Q: What does G0W0 from r2SCAN give for orthorhombic RbZnBrCl2 [Pnma] (gap: G0W0)?
A: The theoretical lowest direct QP bandgap (G0W0, before subtracting the exciton binding energy) is 6.04 eV.

Task: estimate the DD-r2SCANH with spin-orbit coupling result for tetragonal Ga2MoO6 [P4_2/mnm].
Answer: theoretical band gap 2.3 eV

Q: What does r2SCAN+rVV10 give for the (211) surface of Tl2SmCl5 [Pnma] (remark: perhaps lowered by a distortion)?
A: The surface energy γ is 0.3 J m⁻².

Task: estimate the r2SCAN result for monoclinic Pt8AsS15 [P2/m].
Answer: density 7.19 g/cm3, energy above the lowest-energy combination of other phases 15 meV/atom and cohesive energy of the solid 4.30 eV atom⁻¹

Task: estimate the DD-RSH-CAM result for wurtzite beryllium sulfide.
Answer: theoretical band gap 5.3 eV
Experiment gives BeS (F-43m) a band gap of 5.5 eV.

Q: What does HSE06 give for monoclinic BaY2Si3O10 [P2_1/m]?
A: The theoretical band gap is 6.7 eV.

Q: What does r2SCAN give for the (123) surface of tetragonal potassium lanthanum tungstate [I-4] (remark: perhaps lowered by a distortion)?
A: The surface energy γ is 0.6 J m⁻².

Task: estimate the r2SCAN+rVV10 result for tr6-calcium disilicide.
Answer: formation enthalpy -0.4 eV atom⁻¹
As measured, CaSi2 (R-3m) has a formation enthalpy of -151 kJ/mol.

Task: estimate the r2SCAN result for the (221) surface of orthorhombic IrAlSi [Cmce].
Answer: electron work function 4.7 eV

Task: estimate the r2SCAN result for rhombohedral Mg2GaNbO6 [R3].
Answer: volume per atom 11 Å³/atom

Q: What does r2SCAN give for the (112) surface of tetragonal Mg2Ti3Rh2AuIn3 [I-4m2]?
A: The surface energy γ is 1.3 J m⁻².

Q: What does r2SCAN give for triclinic barium hexatitanate [P-1]?
A: The volume per atom is 12 Å³/atom.
Experimentally, it has a volume of 11.44 Å³/atom (diffraction).

Q: What does r2SCAN+rVV10 give for rhombohedral YB [R-3m]?
A: The formation enthalpy is -0.4 eV atom⁻¹.

Q: What does r2SCAN+rVV10, with independent particles give for Hg5SeS4 [P3m1]?
A: The Im(ñ) of the film at 193 nm is 1.40, the 193 nm refractive index (RI) of the film is 2.61 and the absorber thickness for OD = 3 at λ = 193 nm is 73 nm.

Task: estimate the r2SCAN result for cubic Y4As3Se [Pm-3m].
Answer: formation enthalpy -1.9 eV atom⁻¹

Q: What does r2SCAN+rVV10, for the best-conducting or the mean polarisation give for rhombohedral K3Ba2Bi5O15 [R-3m]?
A: The first plasmon energy Ep (best-conducting or mean polarisation) is 1.57 eV.